Calculated properties

rhombohedral Cu2Pt2Co (space group #160), uniaxial strain ε = +1.5% along [11-20]; DFT-PBEsol; magnetization M 0.4 μB/atom
trigonal CaH12O6Br2 (space group #150), uniaxial strain ε = -1% along [0001]; vdW-DF-cx; average electron effective mass 0.40 m₀
orthorhombic ZnMgO2 (space group #31), uniaxial [010] strain of +3%, laterally clamped; mBJ; average electron effective mass 0.41 m₀
NiY2O4 (space group I4/mmm); MACE-MPA-0 (machine-learned potential); volume per atom 12 Å^3/atom
TlGaSeTe (space group Cm); DFT-PBEsol; formation energy per atom -0.3 eV per atom
Cu2BiS3 (space group P21/c), +1.5% uniaxial strain along [100], other dimensions held; DFT-PBEsol; strain energy 0.784 meV atom⁻¹; uniaxial tensile stress (negative in compression) 0.946 GPa
spinel Al2MgS4; DFT (r2SCAN) (remark: without LO-TO splitting); highest Γ-point phonon frequency 423 cm^-1
Heusler SnAg2Li; DFT-PBEsol; volume per atom 18 Å^3/atom; vs measured: volume = 17.90 Å³/atom (293 K, diffraction)